Within DFT-PBEsol, LaCuGa3 [I4mm] is found to have a cell volume per atom of 18.8 Å³ per atom. As measured, LaCuGa3 (I4mm) has a volume of 19.17 Å³/atom (293 K, diffraction). The (100) surface of ZrNb2N [P4/nmm] (8.2 Å film) was studied in DFT (LDA), where its work function Φ equals 3.68 eV. Within DFT-PBEsol, the (010) surface of Sr3Ir2Ga4 [C2/m] (6.7 Å film) is found to have a work function Φ of 3.22 eV. tetragonal BaMg6Al2 [No. 123] was studied in BLYP, where its DOS near E_F (about ±0.4 eV) equals 0.454 states/eV per atom. Within r²SCAN+rVV10, orthorhombic TiRhAs [No. 62] (remark: doubtful: the average over energy may be far from the value at the Fermi level itself, and can even change the other way) is found to have a DOS near E_F (about ±0.4 eV) of 0.405 states/eV per atom. Within HSE03, a neutral gold monovacancy (next to 2 Au and 6 Sn) in trigonal AuCuSn2 [No. 164] (36-atom supercell) is found to have a DOS near E_F (about ±0.4 eV) of 0.311 states/eV per atom. Within DFT-r2SCAN, Sc4FeTe [C2/c] is found to have a computed electronic band gap of 0.00 eV. Within DFT-HSE06, the (001) tetragonal PtAu surface [No. 129] (t_film = 8.1 Å) is found to have a DOS near E_F (about ±0.2 eV) of 0.609 states/eV per atom. A neutral vanadium monovacancy (site 1 of 2) in rhombohedral HfV3C4 [No. 166] (32-atom supercell) was studied in DFT-r2SCAN, where its average outward relaxation of the first-neighbor shell around the defect equals 0.051 Å and its greatest distance moved by any host atom equals 0.070 Å. Within r²SCAN+rVV10, the (111) cubic Sc6Ga2N surface [No. 225] (t_film = 15.0 Å) is found to have a surface formation energy of 1.52 J/m2. Within DFT-PBEsol, a neutral nitrogen monovacancy (next to 2 Hf and 4 Ti) in orthorhombic HfTi3C2N2 [No. 47] (32-atom supercell) is found to have a DOS near E_F (about ±0.4 eV) of 0.282 states/eV per atom. the (100) tetragonal YRh2Sn surface [No. 139] (t_film = 6.7 Å) was studied in DFT-PBEsol, where its surface formation energy equals 1.37 J/m2. tetragonal Mg9AgIn2 [No. 123] was studied in SCAN+rVV10, where its DOS near E_F (about ±0.4 eV) equals 0.391 states/eV per atom. Within DFT-r2SCAN, a film with its surfaces parallel to the (101) planes of Ta2Al (thickness t ≈ 10 Å) is found to have a DOS near E_F (about ±0.2 eV) of 0.784 states/eV per atom. A neutral Mn-on-Li antisite in LiMnPO5 [P-1] (32-atom cell, from the pure elements) was studied in DFT-HSE06, where its E_f equals -0.25 eV. the (100) orthorhombic LiCaBi surface [No. 62] (t_film = 3.8 Å) was studied in DFT-PBEsol, where its valence band maximum below the vacuum level equals 3.04 eV. Within r²SCAN+D3(BJ)-ATM, N substituting for O (next to 3 Sc) in BaSc2O4 [Cmcm] (1 in 24) is found to have a M_tot per cell of 1 μ_B and a largest on-site spin moment of 0.695 μ_B. Within AM05, the (11-20) rhombohedral NiAgF2 surface [No. 166] (t_film = 4.4 Å) is found to have a net spin moment of 0.44 μB/atom. Within DFT-r2SCAN, neutral manganese on the copper site in tetragonal MnCu2Ga [No. 123] (32-atom supercell) is found to have a DOS near E_F (about ±0.4 eV) of 0.391 states/eV per atom, a spin polarization near the Fermi level of -7.06 %, a M_tot per cell of 4.122 μ_B and a largest on-site spin moment of 3.774 μ_B. Within DFT-PBEsol, trigonal TaMo5 [No. 164] is found to have a ΔH_f of -0.08 eV atom⁻¹. Within HSE03, the (100) tetragonal AgIn8 surface [No. 139] (t_film = 9.8 Å) is found to have a work function Φ of 3.88 eV. Within DFT-HSE06, monoclinic In2MnHf2S6 [No. 12] is found to have a computed electronic band gap of 1.31 eV. Within r²SCAN+D3(BJ), a neutral lanthanum monovacancy in rhombohedral Ca2LaN2 [No. 166] (35-atom supercell) is found to have an average outward relaxation of the first-neighbor shell around the defect of 0.318 Å and a greatest distance moved by any host atom of 0.321 Å. Within DFT-HSE06, niobium on the silicon site (site 1 of 2) in two-layer pseudowollastonite (calcium metasilicate) [No. 15] (substituted fraction x = 1/6) is found to have a length of lattice vector a of 11.91 Å, a b lattice parameter of 6.931 Å, a lattice constant c of 10.74 Å, an avg. dopant–NN distance (4 neighbors) of 1.907 Å and a change in cell volume per atom of 3.477 %. Within N12, the (010) monoclinic CdGePAs surface [No. 9] (t_film = 4.1 Å) is found to have a valence band maximum below the vacuum level of 5.19 eV. Within optPBE-vdW, phosphorus on the oxygen site in rhombohedral Sc3InO [No. 166] (substituted fraction x = 1/7) is found to have a DOS near E_F (about ±0.4 eV) of 0.712 states/eV per atom. Within DFT-r2SCAN, the (110) tetragonal La5SiTe4 surface [No. 87] (t_film = 14.2 Å) is found to have a surface formation energy of 0.60 J/m2. monoclinic MgCd2ZnTeS3 [No. 8] was studied in SCAN+rVV10, where its direction-averaged hole mass m_h (harmonic mean) equals 0.379 m₀ and its energy of mixing ΔE_mix (reference states: MgCd2ZnTe4 and MgCd2ZnS4, both in space group P-42m) equals 37.72 meV/atom. A (010) slab of monoclinic strontium disulfide (SrS2) [No. 15] (t_film = 9.0 Å) was studied in DFT-PBEsol, where its electron affinity equals 3.07 eV. Within optB88-vdW, zirconium on the tungsten site (next to 1 Ge and 9 Si) in orthorhombic W3MoGeSi7 [No. 44] (substituted fraction x = 1/9) is found to have a DOS near E_F (about ±0.4 eV) of 0.216 states/eV per atom. Within r²SCAN+D3(BJ), chlorine on the germanium site in cubic magnesium germanide (substituted fraction x = 1/16) is found to have a ΔE_sub of 0.83 eV. A neutral Li interstitial in CuGaSiSe4 [I-4] (35-atom cell) was studied in DFT-r2SCAN, where its greatest distance moved by any host atom equals 0.163 Å.